First-principles data

[rev-vdW-DF2] V2Pt3S3Se7 (space group P3m1): lattice constant a = 3.621 Å, lattice constant c = 26.31 Å, density = 7.425 g/cm³, mean distance to the nearest neighbour = 2.488 Å
[HSE06+D3] mercury chloride (HgCl2) (space group Pnma): lattice constant a = 12.86 Å, lattice constant c = 4.425 Å, density = 5.134 g/cm³, mean distance to the nearest neighbour = 2.293 Å, shortest distance from Hg to another atom = 2.291 Å; vs experiment: a = 12.735, b = 5.963, c = 4.325 Å (diffraction, on the paper's own axes), density 5.44 g/cm³ (293 to 298 K)
[r²SCAN] stannite Cu2HgSnSe4, (001) in-plane biaxial strain of +1%: lattice constant a = 5.927 Å, lattice constant c = 11.33 Å, density = 6.362 g/cm³, mean distance to the nearest neighbour = 2.481 Å, shortest distance from Cu to its first shell of neighbours = 2.426 Å, longest distance from Cu to its first shell of neighbours = 2.426 Å; vs experiment: unstrained Cu2HgSnSe4 (tetragonal, I-42m): a = 5.818 Å, density 6.514 g/cm³ (calculated from lattice parameters, X-ray)
[HSE] delafossite AgInO2 (space group R-3m), (11-20) in-plane biaxial strain of -3%: lattice constant a = 3.251 Å, lattice constant c = 18.34 Å, density = 7.350 g/cm³, mean distance to the nearest neighbour = 2.056 Å, shortest distance from In to its first shell of neighbours = 2.130 Å, longest distance from In to its first shell of neighbours = 2.180 Å; vs experiment: unstrained AgInO2 (3-layer polytype, R-3m): a = 3.276, c = 18.875 Å (powder X-ray diffraction)